DFT results

* CuNiCl4 (#65), on the lattice of CuFeCl4: AM05 (remark: doubtful: it relaxed to a cell whose proportions differ from the given one's by over 8%) density of electronic states g(E) within roughly 0.2 eV on either side of the Fermi level 0.748 states/eV per atom, electron spin polarization in an energy window around EF 42.87 %, maximum atom-resolved spin moment 0.916 Bohr magnetons
* TaVS5 (#6), at 3 GPa: GGA-PBEsol d_max from S to its first coordination shell 2.371 Å, ΔV/V0 -5.343 %
* Ta2O5 (tantalum pentoxide) (#65), +0.75% biaxial strain in the (001) plane: revPBE lowest zone-center optical phonon frequency (negative if imaginary) -55.82 1/cm, average ε∞ 5.355, long-wavelength refractive index n∞ averaged over polarisation directions 2.314; vs measured: unstrained Ta2O5 (phase not stated): electronic permittivity 4.84 (refractive index squared), refractive index 2.28 (at 400 nm)
* Ba2ZrPbO6 (P4/mmm): PW91 (remark: doubtful: it includes the strain energy of another functional's geometry) E_form -2.58 eV atom⁻¹
* wurtzite GaAs (P63mc): WC cell volume per atom 23.2 Å^3/atom; vs measured: GaAs (F-43m): volume 22.59 Å³/atom (diffraction)
* MoAsF (#160), +2.25% uniaxial strain along [1-100]: rVV10 (remark: doubtful) average electron effective mass 1.14 m₀
* CsRbPb2Cl6 (P4/mmm): GGA-PBEsol E_form -1.52 eV atom⁻¹
* CuO (P42/mmc): r2SCAN+D3(BJ) density of electronic states g(E) within roughly 0.2 eV on either side of the Fermi level 0.554 states/eV per atom, ⟨vF⟩ 2.961 10⁵ m/s
* TiSnS4 (#10): PBE+D3(BJ) cell volume per atom 20.5 Å^3/atom
* AgCuSnSe3 (#8), -1.5% uniaxial strain along [100]: PBE+D3 (remark: doubtful) density of electronic states g(E) within roughly 0.2 eV on either side of the Fermi level 0.108 states/eV per atom
* bcc rubidium, +1% uniaxial strain along [001]: PET-OMAD-S (machine-learned potential) strain energy per atom 0.115 meV atom⁻¹, longitudinal stress in uniaxial tension (+) or compression (−) 0.024 GPa
* ordered W0.5Mo0.5Si2 (#65), +3% biaxial strain in the (100) plane, other dimensions held: rSCAN computed bandgap 0.00 eV
* MgSnN2 (magnesium tin nitride) (#160): r²SCAN (remark: without LO-TO splitting) highest Γ-point phonon frequency 679 1/cm
* MgHf2O5 (#63), on the lattice of MgTi2O5: LDA+U (remark: doubtful) mh* (harmonic average over directions) 1.311 m₀
* ordered W0.6Mo0.4 (#12), +1% biaxial strain in the (010) plane: GGA-PBE a-axis length 13.24 Å, length of lattice vector b 4.450 Å, c-axis length 2.779 Å, calculated density 15.23 g cm⁻³, mean nearest-neighbour distance 2.743 Å, shortest Mo–neighbor distance in the first coordination shell 2.742 Å
* LaYLu2O6 (#155), at 8 GPa: GGA-PBE a-axis length 5.861 Å, c-axis length 14.05 Å, calculated density 8.031 g cm⁻³, mean nearest-neighbour distance 2.176 Å, average Lu-site bond length (6 nearest neighbors) 2.177 Å
* Ru3AuAlB7 (#6): PET-MAD-S 1.6 (machine-learned potential) E_form -0.04 eV atom⁻¹
* TaNbC2 (P4/mmm): WC+SOC density of electronic states g(E) within roughly 0.2 eV on either side of the Fermi level 0.341 states/eV per atom, ⟨vF⟩ 8.454 10⁵ m/s
* TaW (#65), -3% uniaxial strain along [100]: GGA-PBEsol (remark: without LO-TO splitting) highest Γ-point phonon frequency 206 1/cm
* NiSi (P63/mmc): GGA-PBEsol Fermi-level density of states 0.469 states/eV per atom, ⟨vF⟩ 7.169 10⁵ m/s, relative total energy (Pnma phase taken as zero) 549.2 meV atom⁻¹
* CdPbP2 (P-4m2), at 2 GPa: MACE-MPA-0 (machine-learned potential) lowest zone-center optical phonon frequency (negative if imaginary) 42.48 1/cm
* TaNbCN (R3m): PET-OMAD-S (machine-learned potential) cell volume per atom 10.8 Å^3/atom
* Hf3WO8 (#115): PET-OMAD-S (machine-learned potential) elastic constant C44 51.30 GPa, Poisson's ratio (Hill) 0.290, speed of sound (longitudinal, polycrystalline) 5.388 km/s, polycrystalline shear wave velocity 2.929 km/s, Debye temperature from elastic constants 443.8 K
* PtCu6 (#166), at 5 GPa: r²SCAN a-axis length 2.595 Å, c-axis length 43.04 Å, calculated density 11.44 g cm⁻³, mean nearest-neighbour distance 2.503 Å, shortest Cu–neighbor distance in the first coordination shell 2.486 Å, d_max from Cu to its first coordination shell 2.661 Å
* ordered W0.5Mo0.5N (#51), +1.2% biaxial strain in the (010) plane: GGA-PBE d_max from Mo to its first coordination shell 2.220 Å, strain perpendicular to the (010) plane -0.855 %
* BC8 germanium, at 1 GPa: SevenNet-0 (machine-learned potential) cell volume per atom 21.4 Å^3/atom; vs measured: Ge (Fd-3m) at ambient pressure: volume 22.64 Å³/atom (298 K, diffraction)
* ordered SrHf0.5Zr0.5O3 (#225): GGA-PBE cell volume per atom 14.4 Å^3/atom
* Ir7Ni (C2/m), -1.2% biaxial strain in the (100) plane: GFN1-xTB (tight binding) cell volume per atom 14.7 Å^3/atom
* RuCo2Ni2Si10 (#107), -1.5% biaxial strain in the (001) plane: GGA-PBEsol strain perpendicular to the (001) plane 1.985 %
* Y2Sc2InN5 (#160), -4.5% biaxial strain in the (11-20) plane: AM05 computed bandgap 0.38 eV
* AlMoCo6 (#187), +0.8% biaxial strain in the (11-20) plane: GGA-PBE net magnetization 0.62 μ_B/atom
* Fe2Co5Ni (#123), +2% uniaxial strain along [001], other dimensions held: GGA-PBEsol net magnetization 1.70 μ_B/atom